Simulation summary

crystal  space group  system  functional  remark  result  experiment
MgZnO2  No. 8  -  DFT-LDA  -  electron effective mass 0.25 m_e  -
CsTlPtCl3Br3  No. 160  -  r²SCAN  doubtful  hole mass (harmonic mean over directions) 1.548 m_e  -
Bi2PbSnO6  No. 148  -  HSE  -  theoretical band gap 2.8 eV  -
MoO3  -  2D sheet  HSE06@PBE  -  ionization potential 9.6 eV  -
CuO  No. 131  -1.2% isotropic strain within the (001) plane  WC  -  volume 11 Å³/atom  unstrained CuO (C2/c): volume 10.13 Å³/atom (diffraction)
monteponite (CdO)  -  -  PBE+U  -  shear modulus (Hill average) 52.98 GPa; Young's modulus (Hill average) 141.5 GPa; Poisson's ratio (Hill average) 0.335; longitudinal speed of sound in a polycrystal 5.183 km/s; transverse speed of sound in a polycrystal 2.582 km/s; elastic Debye temperature 363.0 K  Debye temperature 450 K
KLaTi2O6  I-42m  +0.8% biaxial strain in the (001) plane  PET-OMat-S (machine-learned potential)  -  energy relative to the unstrained cell 1.425 meV/atom; mean in-plane stress, positive in tension 2.323 GPa  -
In2TeN  No. 74  -  r²SCAN  -  density of states within about 0.2 eV of the Fermi level 0.432 states/eV per atom  -